Calculated properties

[HISS+SOC] ordered Ba0.5Sr0.5Pb2Te3 (C2/m) (remark: doubtful: the step to a band edge, which was taken from another method's bands, may not hold here): theoretical band gap E_g = 1.1 eV
[HSE06] Al2Cu3Ge (R-3m): theoretical band gap E_g = 0.0 eV
[HSEsol] lead metastannate (R-3), under 6 GPa pressure: theoretical band gap E_g = 3.5 eV; vs expt.: PbSnO3 (Fd-3m) at ambient pressure: band gap = 2.8 eV (powder, UV-vis diffuse reflectance)
[r2SCAN] hcp aluminum, -0.8% strain applied along the [0001] axis: theoretical band gap E_g = 0.0 eV; vs expt.: unstrained Al (phase not stated): band gap = 0 eV (a metal, no gap)
[HSE06] fluorite-type cobalt disilicide (Fm-3m), [110]–[001] shear strain: +4.5%: theoretical band gap E_g = 0.0 eV
[r2SCAN-L] LaYNi8Ge2 (Immm): theoretical band gap E_g = 0.0 eV
[r2SCANh] Bi3O4I (P4/mmm): theoretical band gap E_g = 2.2 eV
[HSE06] Mg2Rh2P (P4/mbm): theoretical band gap E_g = 0.0 eV
[OFR2] FeCo4Mn (P6/mmm), +2.4% strain applied along the [0001] axis (remark: doubtful): theoretical band gap E_g = 0.0 eV
[r2SCAN] Hf2TiCoV4Ge4 (Amm2), under 15 GPa pressure: theoretical band gap E_g = 0.0 eV
[HSE06] VNi6Bi (P4/mmm): theoretical band gap E_g = 0.0 eV
[r2SCAN] Sc3As2 (R-3m): theoretical band gap E_g = 0.0 eV
[HSE06] ordered Rb0.5Na0.5NbO3 (Pm) (remark: doubtful: the cell's symmetry or starting geometry may have kept it from a lower structure): theoretical band gap E_g = 3.0 eV
[HSE06] Ba4SrN2S2 (C2/m): theoretical band gap E_g = 1.5 eV
[HSE06] tungsten trioxide (Pm-3m): theoretical band gap E_g = 1.7 eV; vs expt.: WO3 (phase not stated): band gap = 2.7 eV (indirect, approximate)
[HSE06] ordered Cd0.5Hg0.5Se0.25S0.5Te0.25 (Pm), +2% strain applied along the [010] axis: theoretical band gap E_g = 0.4 eV
[PBEsol] Al3PAsSb (P3m1), +1.6% (11-20) biaxial strain: theoretical band gap E_g = 0.3 eV
[PBEsol] Ba2Sb (I4/mmm), -1.5% uniaxial strain along [110], other dimensions held: theoretical band gap E_g = 0.0 eV
[HSE12s] B1 calcium oxide: theoretical band gap E_g = 5.7 eV; vs expt.: band gap = 7.0 eV (NaCl type, approximate value)
[r2SCAN+D3(BJ)] ordered MgSe0.2Te0.8 (I-4m2): theoretical band gap E_g = 2.9 eV
[r2SCAN+SOC] ordered WSi0.5Ge0.5 (P2/m), lattice parameters set to Ti2SiGe values: theoretical band gap E_g = 0.0 eV
[HSE06] TeSO4 (Ima2): theoretical band gap E_g = 4.4 eV
[PBEsol+DMFT] B19 TiAu (Pmma), under biaxial strain of -3% in the (100) plane, other dimensions fixed: theoretical band gap E_g = 0.0 eV
[DSH] silver diphosphide (P21/c), +2% (100) biaxial strain: theoretical band gap E_g = 1.3 eV